Computed values

| compound | symmetry | method | result | lab value |
|---|---|---|---|---|
| C15 HfV2 | Fd-3m | r2SCAN0 | orientation-averaged shear modulus G 75.6 GPa; polycrystalline elastic modulus E 187 GPa; isotropic Poisson's ratio 0.237; elastic tensor component C11 225 GPa; elastic tensor component C12 56.8 GPa; elastic tensor component C13 74.3 GPa | Poisson's ratio = 0.37 (300 K, ultrasonic), C11 = 128 GPa (Laves C15, 200 K), C12 = 102 GPa (Laves C15, 200 K) |
| schafarzikite (FeSb2O4) | - | r2SCAN+rVV10 | μ_spin(Fe) 3.41 Bohr magnetons | ordered moment = 3.8 μB (for Fe, 4.2 K, neutron powder diffraction) |
| B2 PdAl | Pm-3m | r2SCANh | unit-cell parameter a 3.045 Å | a = 3.036 Å (CsCl type, high-temperature phase) |
| rhombohedral Li2BeF4 | R-3 | B3LYP | ΔH_f -3.44 eV/atom | formation enthalpy = -544.25 kcal/mol (298 K) |